DFT results

According to r2SCAN+U+rVV10, alpha-Cu3V2O8 (P-1) has a bulk modulus of 89 GPa. When Cu3V2O8 (P-1) is measured, the bulk modulus is 52 GPa (high-pressure synchrotron X-ray diffraction).
According to an optimally tuned hybrid (PBE-based), cadmium tin diphosphide chalcopyrite has a tuned fraction of short-range exact exchange of 20.2 % and a Wannier function spread (tuning orbital) of 3.76 Å².
According to DFT (r2SCAN), Y3Ni8Ge8 (I4/mmm) has a volumetric mass density of 7.62 g/cc, a formation energy ΔE_cp relative to the most competing phases of 60 meV atom⁻¹, a cohesive energy of 4.80 eV per atom and an electronic DOS g(E_F) of 0.49 per eV per atom.
At the DFT (r2SCAN) level, RuTcV6 (I4/mmm, No. 139) shows a magnetic moment of 0.00 Bohr magnetons per atom.